{"formula": "C6Al2Cl10N2S4", "sg": "P-1", "case": "at 1.5 GPa", "xc": "rVV10", "V/N [A^3/atom]": 20.0, "measured": "C6Al2Cl10N2S4 (P-1) at ambient pressure: volume = 22.63 Å³/atom (293 K, diffraction)"}
{"formula": "BiLuO4", "sg": "P21/c", "case": "ε_[001] = +1%, uniaxial", "xc": "PET-MAD-S 1.6 (machine-learned potential)", "V/N [A^3/atom]": 13.1}
{"formula": "Cd4CaSr3O8", "sg": "Pm", "xc": "DFT (PBEsol)", "V/N [A^3/atom]": 14.6}
{"formula": "PbGeAs2", "sg": "I-42d", "case": "under an applied pressure of 2 GPa", "xc": "TM", "remark": "doubtful: it relaxed to a cell whose proportions differ from the given one's by over 8%", "V/N [A^3/atom]": 23.8}
{"formula": "InHfZr2N4", "sg": "P2/m", "xc": "HSE06 hybrid DFT", "V/N [A^3/atom]": 12.0}
{"formula": "Pt2Sn3Se10", "sg": "P-3m1", "xc": "r²SCAN+D3(BJ)", "V/N [A^3/atom]": 24.0}
{"formula": "Sc3Te4", "sg": "I-43d", "xc": "MACE-MPA-0 (machine-learned potential)", "V/N [A^3/atom]": 26.2}
{"formula": "Tl2Cu2CaBa2O8", "sg": "I4/mmm", "xc": "r2SCAN meta-GGA", "V/N [A^3/atom]": 14.8, "measured": "volume = 14.52 Å³/atom (diffraction)"}
{"formula": "Sr2SnO4", "sg": "P42/ncm", "xc": "PET-OMAD-S (machine-learned potential)", "V/N [A^3/atom]": 14.8}
{"formula": "MnNb2Zr", "sg": "P4/mmm", "xc": "vdW-DF2", "V/N [A^3/atom]": 18.5}
{"formula": "Sc5TiZn6", "sg": "Immm", "xc": "DFT (PBEsol)", "V/N [A^3/atom]": 17.4}
{"formula": "Al2Ba2O5", "sg": "P4/mmm", "xc": "vdW-DF2", "V/N [A^3/atom]": 14.3}
{"formula": "Ni2In-type SrF2", "sg": "P63/mmc", "case": "under an applied pressure of 3 GPa", "xc": "PET-OMat-S (machine-learned potential)", "V/N [A^3/atom]": 14.1, "measured": "SrF2 (Fm-3m) at ambient pressure: volume = 16.26 Å³/atom (diffraction)"}
{"formula": "Ni5Fe2Cr", "sg": "I4/mmm", "xc": "r2SCAN meta-GGA", "remark": "doubtful: it relaxed to a cell whose proportions differ from the given one's by over 8%", "V/N [A^3/atom]": 11.4}
{"formula": "Al5B2P5As2", "sg": "Imm2", "xc": "r2SCAN meta-GGA", "V/N [A^3/atom]": 18.5}
{"formula": "AlTi3C", "sg": "Pm-3m", "xc": "r2SCAN meta-GGA", "V/N [A^3/atom]": 14.5}
{"formula": "alpha-B", "sg": "R-3m", "xc": "MACE-MPA-0 (machine-learned potential)", "V/N [A^3/atom]": 7.2, "measured": "volume = 7.32 Å³/atom (diffraction)"}
{"formula": "NbAs2", "sg": "C2/m", "case": "initial structure: C2/m", "xc": "PET-OMat-S (machine-learned potential)", "V/N [A^3/atom]": 18.6, "measured": "volume = 18.01 Å³/atom (295 K, diffraction)"}
{"formula": "BiAlPt2ZrHf", "sg": "I-4", "case": "ε_[001] = +2%, uniaxial", "xc": "DFT (PBEsol)", "V/N [A^3/atom]": 21.0}
{"formula": "RhSrBaGe", "sg": "R3m", "xc": "r2SCAN meta-GGA", "V/N [A^3/atom]": 35.2}
{"formula": "VRbBr6", "sg": "F-43m", "case": "ε_[001] = +1.5%, uniaxial", "xc": "PET-OMat-S+D3(BJ) (machine-learned potential)", "V/N [A^3/atom]": 33.5}
{"formula": "ZrS", "sg": "P4/nmm", "case": "-1.5% biaxial strain parallel to (110)", "xc": "LAK", "V/N [A^3/atom]": 18.4, "measured": "unstrained ZrS (P4/nmm): volume = 19.88 Å³/atom (diffraction)"}
{"formula": "NiCuRu4", "sg": "P3m1", "xc": "r2SCAN meta-GGA", "V/N [A^3/atom]": 12.9}
{"formula": "ordered Sn0.75Ge0.25Se", "sg": "R3m", "case": "ε_[0001] = +0.5%, uniaxial", "xc": "DFT-LDA", "V/N [A^3/atom]": 25.2}